{"compound": "SnBi₄Te₇", "space_group": "P3̄m1", "method": "r2SCAN+rVV10", "volume [Å³ per atom]": 34.5}
{"compound": "MgVO3", "space_group": "Cmcm", "method": "r2SCAN+U", "maximum atomic magnetic moment μ_max [μB]": 0.72, "magnetization [T]": 0.00, "E(lowest non-FM order) − E(FM) [meV per magnetic atom]": 0.0}
{"compound": "TlF (thallium fluoride)", "space_group": "Fm3̄m", "system": "no spin", "method": "r2SCAN+U", "volume [Å³ per atom]": 21.6, "measured": "TlF (Pma2): volume = 20.52 Å³/atom (diffraction)"}
{"compound": "MoEuO₃N", "space_group": "Cc", "method": "r²SCAN", "ΔE_f [eV atom⁻¹]": -2.18}
{"compound": "SnGe₅Te₃", "space_group": "P3m1", "method": "r2SCAN+rVV10", "volume [Å³ per atom]": 27.5}
{"compound": "FeSi-type GaPd", "method": "GGA-PBE", "shear modulus μ [GPa]": 51, "modulus of elasticity in tension [GPa]": 135}
{"compound": "TiTh₂ZnP₂N₈", "space_group": "C2", "method": "PBEsol, on the structure from r2SCAN", "optical dielectric constant ε_∞ (PBEsol)": 8.85}
{"compound": "CsBr₂F", "space_group": "Cmcm", "method": "r2SCAN+rVV10", "mass density [g/cc]": 3.75, "atomisation energy per atom [eV atom⁻¹]": 2.64}
{"compound": "WLa₂H₆", "space_group": "Fm3̄m", "method": "r2SCANh", "net spin moment [Bohr magnetons per atom]": 0.00}
{"compound": "rock-salt SrTe", "space_group": "Fm-3m", "method": "DD-RSH-CAM with spin-orbit coupling", "calculated energy gap [eV]": 2.68, "measured": "smallest direct gap = 3.6 eV (optical spectroscopy)"}
{"compound": "Mo₂Tl₃NaO₈", "space_group": "P3̄m1", "method": "r²SCAN", "volume [Å³ per atom]": 17.8}
{"compound": "chalcopyrite lithium gallium telluride", "space_group": "I4̄2d", "method": "GGA-PBE", "calculated smallest direct band-gap energy E_g,dir [eV]": 1.61, "measured": "band gap = 2.41 eV"}
{"compound": "Ag₄BaTe₃", "space_group": "Cmcm", "method": "r2SCAN+rVV10", "volume [Å³ per atom]": 27.7}
{"compound": "NbCuK₂Se₄", "space_group": "Fddd", "method": "GGA-PBE", "volume [Å³ per atom]": 30.5}
{"compound": "Hf4Os2Ir5Ge6", "space_group": "I4/mmm", "method": "r²SCAN", "volume [Å³ per atom]": 15.9}
{"compound": "Ra3Pr4O9", "space_group": "R3", "method": "GGA-PBEsol", "volume [Å³ per atom]": 19.5}
{"compound": "Sc7Pt2Te2", "space_group": "Imm2", "method": "r²SCAN", "ΔE_f [eV atom⁻¹]": -1.07}
{"compound": "Fe₃ZnO₄", "space_group": "P4₂/mmc", "method": "r2SCAN+U", "ΔE_f [eV atom⁻¹]": -1.45}
{"compound": "SrIBr (strontium bromide iodide)", "space_group": "Pnma", "method": "r2SCAN+rVV10", "mass density [g/cc]": 4.93, "energy above the lowest-energy combination of other phases [meV/atom]": -30, "atomisation energy per atom [eV atom⁻¹]": 3.84}
{"compound": "SnMnNa₃P₃", "space_group": "P4̄m2", "method": "r²SCAN", "volume [Å³ per atom]": 21.3}
{"compound": "Lu3Pt4", "space_group": "R-3", "method": "GGA-PBE", "bulk elastic modulus [GPa]": 123}
{"compound": "Rh₅MnTi₂B₂", "space_group": "P4/mbm", "method": "r²SCAN", "ΔE_f [eV atom⁻¹]": -0.71}
{"compound": "Tc₃CrLaBa₃O₁₂", "space_group": "Pmm2", "method": "r2SCAN+U", "volume [Å³ per atom]": 12.8}
{"compound": "TaI₄Br", "space_group": "Pmmn", "method": "r2SCAN+rVV10", "calculated energy gap [eV]": 1.65}